Computed values

MACE-MPA-0 (machine-learned potential) run on TlCaO6Br (#149) (remark: without LO-TO splitting) finished: highest-frequency Γ mode without LO–TO splitting = 559 cm^-1
PBEsol run on V3Ba2O9 (#4) (remark: without LO-TO splitting) finished: highest-frequency Γ mode without LO–TO splitting = 913 cm^-1
PET-OMat-S (machine-learned potential) run on ZrSc3 (#65) (remark: without LO-TO splitting) finished: highest-frequency Γ mode without LO–TO splitting = 194 cm^-1
PBEsol run on ZnIn2Hf (#119) (remark: without LO-TO splitting) finished: highest-frequency Γ mode without LO–TO splitting = 175 cm^-1
r2SCAN+rVV10 run on 1T-CrTe2 (P-3m1) (remark: without LO-TO splitting) finished: highest-frequency Γ mode without LO–TO splitting = 230 cm^-1
r2SCAN run on Ga2Au2Ba (#139), uniaxial strain ε = +2.25% along [001] (remark: without LO-TO splitting) finished: highest-frequency Γ mode without LO–TO splitting = 161 cm^-1
r2SCAN run on Ga2AuPt3Mg4 (#5), under biaxial strain of +1% in the (001) plane (remark: without LO-TO splitting) finished: highest-frequency Γ mode without LO–TO splitting = 283 cm^-1
r2SCAN run on VSe (P63/mmc), -1.6% biaxial strain in the (0001) plane (remark: not the ground state; without LO-TO splitting) finished: highest-frequency Γ mode without LO–TO splitting = 253 cm^-1
r2SCAN run on Bi2Mg2Sr (#139), under biaxial strain of +1% in the (001) plane (remark: without LO-TO splitting) finished: highest-frequency Γ mode without LO–TO splitting = 246 cm^-1
EAM (force field) run on Al2CuNi (#160) (remark: doubtful: it relaxed to a cell whose proportions differ from the given one's by over 8%; without LO-TO splitting) finished: highest-frequency Γ mode without LO–TO splitting = 295 cm^-1
HSE06+D3(BJ) run on Sn2ZrS3Se3 (#156), uniaxial strain ε = +1.5% along [11-20] (remark: without LO-TO splitting) finished: highest-frequency Γ mode without LO–TO splitting = 345 cm^-1
PET-MAD-S 1.6 (machine-learned potential) run on Ag8SF6 (#148), under biaxial strain of +1% in the (10-10) plane (remark: without LO-TO splitting) finished: highest-frequency Γ mode without LO–TO splitting = 348 cm^-1
r2SCAN+D3(BJ)-ATM run on PdSrO3 (#12), lattice parameters set to BaPdO3 values (remark: without LO-TO splitting) finished: highest-frequency Γ mode without LO–TO splitting = 591 cm^-1
PBEsol run on TiNbNi2Zn2 (P-3m1), +2% uniaxial strain along [1-100], other dimensions held (remark: without LO-TO splitting) finished: highest-frequency Γ mode without LO–TO splitting = 314 cm^-1
PBEsol run on Föppl-structure LiO, under biaxial strain of +0.8% in the (10-10) plane (remark: without LO-TO splitting) finished: highest-frequency Γ mode without LO–TO splitting = 823 cm^-1 [measured: unstrained LiO (P63/mmc): highest zone-centre phonon 788 cm⁻¹ (powder, Raman)]
GFN1-xTB (tight binding) run on AlGaIn3P5 (#8) (remark: without LO-TO splitting) finished: highest-frequency Γ mode without LO–TO splitting = 413 cm^-1
r2SCAN run on ZnIn2SnN4 (I-4) (remark: without LO-TO splitting) finished: highest-frequency Γ mode without LO–TO splitting = 623 cm^-1
r2SCAN run on Al2Ga2InP5 (#119) (remark: without LO-TO splitting) finished: highest-frequency Γ mode without LO–TO splitting = 455 cm^-1
r2SCAN run on Sn3CdTeSSe2 (#38), lattice parameters set to CdZn3TeSSe2 values (remark: without LO-TO splitting) finished: highest-frequency Γ mode without LO–TO splitting = 287 cm^-1
PBEsol run on Ta2SrO6 (#123) (remark: without LO-TO splitting) finished: highest-frequency Γ mode without LO–TO splitting = 895 cm^-1
HISS run on Sr3SbBr3 (#221) (remark: without LO-TO splitting) finished: highest-frequency Γ mode without LO–TO splitting = 164 cm^-1
PET-OMat-S (machine-learned potential) run on CdCaK2P2 (#115) (remark: without LO-TO splitting) finished: highest-frequency Γ mode without LO–TO splitting = 275 cm^-1
HSE06 run on IrPd7 (#225) (remark: without LO-TO splitting) finished: highest-frequency Γ mode without LO–TO splitting = 241 cm^-1
MACE-MPA-0 (machine-learned potential) run on SrBaTe2 (#166), uniaxial [11-20] strain of +3%, laterally clamped (remark: without LO-TO splitting) finished: highest-frequency Γ mode without LO–TO splitting = 121 cm^-1